First-principles data

Calculations on CdPbSe3Sn in P21/m, No. 11 with PBEsol yield a volume of 28 Å³ per atom.
Calculations on BMoV in Cmcm, No. 63 with BEEF-vdW yield a density of states within about 0.2 eV of the Fermi level of 0.472 states/eV per atom.
With r2SCAN, we obtain for Br6Ca2KTl in R3, No. 146 (constrained to the KTlPb2Br6 lattice) a median energy of the optical transitions of 8.101 eV.
With r2SCAN, we obtain for rosiaite-type NiSb2O6 in P-31m (at 4.5 GPa) a largest spin moment on one atom of 1.708 μB. Experiment gives NiSb2O6 (P42/mnm) at ambient pressure an ordered moment of 1.6 μB (for Ni, 1.5 K, neutron powder diffraction).
Calculations on CsPRbSbZn2 in P-3m1, No. 164 with HSEsol yield a calculated band gap of 0.4 eV.
With r2SCAN, we obtain for Cs4CuO2RbSe in P4/mmm, No. 123 an energy of formation of -1.2 eV per atom.
With rev-vdW-DF2, we obtain for gamma-InSe in R3m (+2.4% biaxial strain in the (10-10) plane) a volume of 31 Å³ per atom.
Calculations on Ta2Ag in Fmmm with PET-MAD-S 1.6 (machine-learned potential) (remark: doubtful: it relaxed to a cell whose proportions differ from the given one's by over 8%) yield a volume of 18 Å³ per atom.
Calculations on tetragonal calcium titanate in I4/mcm, No. 140 (uniaxial [110] strain of -0.75%) with HSE06 (remark: doubtful) yield a mean electron mass of 0.78 electron masses.
Calculations on CaZn2O3 in P3m1 (at 3 GPa) with PBEsol yield a change in volume of -2.490 %.
Calculations on lithium tetraselenophosphate (Li3PSe4) in Pmn21, No. 31 (ε_biax = -2.4% in the (010) plane, all other strains zero) with r2SCAN+D3(BJ) (remark: doubtful) yield a hole mass (harmonic mean over directions) of 1.239 m_e.
Calculations on CaPdMn in Imma with r2SCAN (remark: not the ground state; doubtful: it includes the strain energy of another functional's geometry) yield an energy of formation of -0.4 eV per atom.
Calculations on Br6CaLaNa in P3, No. 143 with GW (G0W0@HSE06) yield a calculated smallest direct gap of 6.519 eV.
With PBEsol, we obtain for Fe3MnSi4 in R3, No. 146 (biaxially strained by -0.8% in the (0001) plane) (remark: doubtful) an energy relative to the unstrained cell of 2.362 meV/atom.
With rMS-RPBEl, we obtain for MgLaPtIn3 in Pmma (-4.5% biaxial strain in the (001) plane) a density of states within about 0.4 eV of the Fermi level of 0.343 states/eV per atom.
With PBEsol, we obtain for CoCu3Pt2 in Pmmm, No. 47 (remark: without LO-TO splitting) a top optical phonon of 241 cm⁻¹.
With TPSS, we obtain for iron(III) selenide (Fe2Se3) in R-3c, No. 167 a density of states within about 0.2 eV of the Fermi level of 0.652 states/eV per atom.
Calculations on CdO6Sr4Zn in C2/m, No. 12 (at 4 gigapascals) with HSE06 yield a lattice constant a of 5.277 Å, a lattice constant b of 13.21 Å, a lattice constant c of 5.272 Å, a density of 5.725 g/cm³, a mean distance to the nearest neighbour of 2.181 Å and a shortest distance from Zn to its first shell of neighbours of 1.895 Å.
Calculations on C7H5As in Pc, No. 7 with r2SCAN+rVV10 yield a volume of 12 Å³ per atom.
With AM05, we obtain for AsO6SbSr in P-31m, No. 162 (remark: doubtful) a hole mass (harmonic mean over directions) of 4.351 m_e.
With r2SCAN, we obtain for C6Nb2Si3W in P3m1, No. 156 (uniaxial [1-100] strain of +2%) a lattice constant a of 3.229 Å, a lattice constant c of 16.32 Å, a density of 6.003 g/cm³, a mean distance to the nearest neighbour of 1.954 Å, a shortest distance from Si to its first shell of neighbours of 1.904 Å and a longest distance from Si to its first shell of neighbours of 1.958 Å.
With HSE06, we obtain for ordered GaAs0.4Sb0.6 in I-4m2, No. 119 (uniaxial [110] strain of +0.8%) a mean transverse strain of -0.208 %.
Calculations on Yb2FeH6 in Fm-3m with PET-OMat-S (machine-learned potential) yield a shear modulus (Hill average) of 40.17 GPa, a Young's modulus (Hill average) of 105.8 GPa, an elastic constant C11 of 170.9 GPa, an elastic constant C12 of 59.30 GPa, an elastic constant C44 of 32.16 GPa and a Poisson's ratio (Hill average) of 0.317.
With PBEsol, we obtain for Ge4S3SnTe2 in R3m, No. 160 (biaxially strained by +0.8% in the (0001) plane) a calculated smallest direct gap of 0.271 eV.
With HSE06, we obtain for Cd6MgS7 in R3m, No. 160 (biaxially strained by +1.5% in the (0001) plane) a volume of 26 Å³ per atom.
Calculations on Bi4Se7Si in P-3m1, No. 164 (ε_biax = -4.5% in the (0001) plane, all other strains zero) with rVV10 yield an energy relative to the unstrained cell of 42.76 meV/atom and a mean in-plane stress, positive in tension of -5.868 GPa.
Calculations on Ba5Cd in C2/m, No. 12 with HSE06 yield a calculated band gap of 0.0 eV.
Calculations on CPTa3 in Cmcm, No. 63 with PBEsol yield a volume of 14 Å³ per atom.
With PET-OMat-S (machine-learned potential), we obtain for Cu2Rh2TaW in Imm2, No. 44 (remark: without LO-TO splitting) a top optical phonon of 386 cm⁻¹.
With PBEsol, we obtain for Ge2Ni2PdPt in P4mm, No. 99 an energy of formation of -0.5 eV per atom.
Calculations on Mg3Nb6O11 in P-3m1, No. 164 (biaxially strained by -1.5% in the (0001) plane) with HSE06 yield a lattice constant a of 5.933 Å, a lattice constant c of 7.523 Å, a density of 5.838 g/cm³, a mean distance to the nearest neighbour of 2.023 Å, a shortest distance from O to its first shell of neighbours of 1.960 Å and a longest distance from O to its first shell of neighbours of 2.199 Å. Measurements on unstrained Mg3Nb6O11 (P-3m1) find a = 6.042, c = 7.466 Å (single crystal, single-crystal X-ray diffraction).
Calculations on CoMn2Ni5 in P3m1, No. 156 with MEAM (force field) (remark: without LO-TO splitting) yield a top optical phonon of 286 cm⁻¹.